Simulation summary

Formula, Space group, Case, Functional, Mean atomic volume [Å³/atom], observed
Pb4SnSe2Te3, R3m, -3% biaxial strain in the (0001) plane, MACE-MPA-0 (machine-learned potential), 31.8, -
trigonal Al3BN2Sb2, No. 156, -, r2SCAN+SOC, 16.7, -
AgCuCdSiTe4, I-4, -, mBEEF, 29.5, -
cubic tungsten oxide (WO2), No. 225, -, DFT-PBEsol, 9.7, WO2 (P21/c): volume = 11.09 Å³/atom (diffraction)
monoclinic Ca2SeS2, No. 12, -, DFT-PBEsol, 23.1, -
rhombohedral Ga4BP4Sb, No. 160, at a pressure of 6 GPa, hybrid DFT (HSE06), 18.9, -
Os2B3, P63/mmc, -, mBEEF, 9.4, -
rhombohedral scandium sodium sulfide (ScNaS2), No. 166, -, MS-PBEl, 20.6, -
LiMgHgAs, F-43m, -, hybrid DFT (HSE06), 19.2, -
rhombohedral Ba2La4SO7, No. 160, -, PET-OMAD-S+D3(BJ) (machine-learned potential), 20.3, -
orthorhombic scandium aluminum carbide (Sc3AlC), No. 65, -, optB86b-vdW, 18.1, -
tetragonal AgCuHgGeSe4, No. 82, -, DFT-PBEsol, 24.2, -
trigonal indium scandium nitride (In5ScN6), No. 157, -, PET-OMat-S (machine-learned potential), 15.8, -
rutile-type ZrO2, -, at a pressure of 2 GPa, PET-OMat-S (machine-learned potential), 13.0, ZrO2 (P21/c) at ambient pressure: volume = 11.74 Å³/atom (diffraction)
monoclinic InGaAsSb, No. 11, -, hybrid DFT (HSE06), 24.5, -
orthorhombic NbTaW intermetallic, No. 74, -, MS0, 17.8, -
stannite Cu2ZnSiS4, I-42m, -, DFT-PBEsol, 17.5, "Cu2ZnSiS4 (Pmn21): volume = 18.26 Å³/atom (296 K, diffraction)"
AuGeSb, P213, -, hybrid DFT (HSE06), 22.0, -
hexagonal copper antimonide (Cu2Sb), No. 194, -, DFT (r2SCAN), 16.7, Cu2Sb (P4/nmm): volume = 16.28 Å³/atom (diffraction)
tetragonal calcium rhodium nitride (CaRhN), No. 123, -, r2SCAN+D3(BJ)-ATM+SOC, 15.9, -
tetragonal magnesium mercury zinc selenide (MgHgZn2Se4), No. 115, biaxially strained by -4.5% in the (001) plane, DFT-PBEsol, 23.9, -
CdHgSTe, Pmm2, -, DFT-PBEsol, 29.3, -
tetragonal RePt3 intermetallic, No. 139, -, DFT-PBEsol, 14.7, -
YGe, P21/m, -, DFT-PBEsol, 22.0, -